1. Zr3Ni4Ge2Si2 in #71: PET-OMat-S (machine-learned potential) cell volume per atom 14.8 Å3/atom
2. ε-Cu3Sn in Pmmn: MACE-MPA-0 (machine-learned potential) cell volume per atom 14.4 Å3/atom [expt.: volume 14.05 Å³/atom (diffraction)]
3. LiZrCu3Au in #160: r²SCAN cell volume per atom 15.0 Å3/atom
4. CaSn4O9 in #5: r²SCAN cell volume per atom 15.0 Å3/atom
5. La2Pd6Sn in P-3m1: PET-OMAD-S (machine-learned potential) cell volume per atom 19.5 Å3/atom
6. Ba2MgF6 in P-3m1: HSE06 cell volume per atom 14.4 Å3/atom
7. InGaAl4P6 in #1: PET-OMAD-S (machine-learned potential) cell volume per atom 21.1 Å3/atom
8. MgZn4Se4S in #5: r²SCAN cell volume per atom 22.7 Å3/atom
9. Nb3VB4 in #7: PET-OMat-S (machine-learned potential) cell volume per atom 11.0 Å3/atom
10. LaBi2Sc3O9 in #8: PBEsol cell volume per atom 13.5 Å3/atom
11. HfZr2N in C2/m: r²SCAN cell volume per atom 18.1 Å3/atom
12. PtCuGa4 in #123: r²SCAN cell volume per atom 16.6 Å3/atom
13. IrGeP in #31: r²SCAN cell volume per atom 15.9 Å3/atom
14. Ca2CdSbBr3 in #123: SCAN cell volume per atom 31.5 Å3/atom
15. MgCd3SSe3 in #1: MACE-MPA-0 (machine-learned potential) cell volume per atom 28.5 Å3/atom
16. cubic perovskite CsCaH3: vdW-DF cell volume per atom 20.6 Å3/atom